Computed values

KCdI3 [Pm-3m], pressure: 4 GPa by WC => theoretical band gap 0.0 eV
Cd2ZnTe3 [I-4m2] by HSE06@PBE => theoretical band gap 1.4 eV
Cr3Co3Ir2 [P-6m2], +1.6% (0001) biaxial strain by DFT-PBE => theoretical band gap 0.0 eV
Cs2PbO3 [Cmcm], +3% biaxial strain in the (001) plane, other dimensions held by HSE06@PBE => theoretical band gap 2.8 eV
Hf3ZrO8 [P-4m2], +1% strain applied along the [100] axis by DFT-PBE => theoretical band gap 4.3 eV
BaSrZr2O6 [P4/mmm] by revPBE => theoretical band gap 3.3 eV
Mg3Bi2S2Cl8 [C2/m] by r2SCAN+rVV10 => theoretical band gap 2.2 eV
Pt3PdGe2Si2 [Pm], (010) in-plane biaxial strain of +1.5%, no out-of-plane cell relaxation by DFT-PBE => theoretical band gap 0.0 eV
ZrTi3N4 [R-3m], +1.6% (0001) biaxial strain by DFT-r2SCAN => theoretical band gap 0.0 eV
MnIn2O4 [Fd-3m] by DFT-HSE06 => theoretical band gap 2.1 eV
Ti3InN [Pm-3m], +0.75% uniaxial strain along [110] by DFT-PBEsol => theoretical band gap 0.0 eV
GaAl2BN4 [Pm] by rSCAN => theoretical band gap 4.1 eV
HfZrTi2O8 [Pmm2] by DFT-HSE06 => theoretical band gap 3.6 eV
MoSe2 [R3m], on the lattice of MoS2 by GW (G0W0@PBE) => theoretical band gap 0.8 eV; vs experiment: MoSe2 (R3m): optical gap 1.54 eV (nanostructure, 1 layer, photoluminescence)
VAl [P4/mmm] by WC => theoretical band gap 0.0 eV
WSeTe [P63mc], +1% strain applied along the [11-20] axis by PBE+D3(BJ) => theoretical band gap 0.7 eV
SrPbSbI [R3m], cell parameters taken from SrPbAsI by r2SCANh => theoretical band gap 2.0 eV
AgLiSb2F12 [R-3m] by DFT-PBEsol => theoretical band gap 1.8 eV
Y2AsPS8 [I-4m2] by HSE06@PBE => theoretical band gap 1.2 eV
β-gallium selenide [P63/mmc], [1-100]–[0001] shear strain: +2.25% by HSE06@PBE => theoretical band gap 1.6 eV; vs experiment: unstrained GaSe (P63/mmc): band gap 2.01 eV (295 K, photoluminescence peak)
gallium antimonide [P63mc], cell parameters taken from InSb by DFT-PBEsol => theoretical band gap 0.0 eV; vs experiment: unstrained GaSb (F-43m): band gap 0.68 eV (300 K)
TaWSe2Te2 [P3m1] by DFT-PBEsol => theoretical band gap 0.0 eV
alpha-PbO2-type tin dioxide [Pbcn] by HSE06@PBE => theoretical band gap 3.0 eV; vs experiment: SnO2 (Pbcn): band gap 3.74 eV (film, optical transmission)
BaPbAsI [Pmm2] by HSE06@PBE => theoretical band gap 0.5 eV